Calculated properties

Pt2Si (diplatinum silicide) [I4/mmm], ε_[001] = +0.5%, uniaxial by DFT-PBE -> mean transverse strain -0.150 %
BN (boron nitride) [P-6m2], (0001) in-plane biaxial strain of +1% by r2SCAN+rVV10 (remark: doubtful) -> hole mass (harmonic mean over directions) 0.949 m_e
BaAl2HfO6 [P4/mmm] by DFT-PBE -> hole mass (harmonic mean over directions) 2.071 m_e
Cd2SeTe [P-6m2], at 1.5 GPa by DFT-PBE -> change in volume -2.634 %
cubic PbHfO3 [Pm-3m] by GLLB-SC -> theoretical smallest direct gap 4.683 eV; vs measured: PbHfO3 (perovskite, Pbam): band gap 3.4 eV (optical measurement)
PbCl2 (lead chloride), two-dimensional crystal, ε_biax = +3% in plane by DFT-PBE (remark: without LO-TO splitting) -> top optical phonon 162 cm-1
W2TeO9 [Cmmm], -3.6% strain along [001], no Poisson relaxation by DFT-PBEsol -> mean distance to the nearest neighbour 1.870 Å, shortest distance from O to its first shell of neighbours 1.834 Å, longest distance from O to its first shell of neighbours 1.910 Å
NaSbO3 [P4/mbm] by DFT-PBEsol (remark: doubtful) -> hole mass (harmonic mean over directions) 1.283 m_e
BaCu3Ga4 [P4/mmm], (001) in-plane biaxial strain of +0.5% by DFT-PBE -> density of states within about 0.2 eV of the Fermi level 0.450 states/eV per atom, energy relative to the unstrained cell 0.223 meV/atom, mean in-plane stress, positive in tension 0.426 GPa
CoPd2Si6 [Immm] by DFT-PBE -> density of states within about 0.2 eV of the Fermi level 0.224 states/eV per atom
cubic perovskite cesium calcium fluoride [Pm-3m] by DFT-PBEsol -> density 4.201 g/cm³, mean distance to the nearest neighbour 2.434 Å, lattice constant a 4.497 Å, mean distance from the Ca site to its 6 nearest neighbours 2.248 Å; vs measured: a = 4.522 Å (perovskite)
SnGe7Si2 [R3m] by PET-OMat-S (machine-learned potential) (remark: without LO-TO splitting) -> top optical phonon 380 cm-1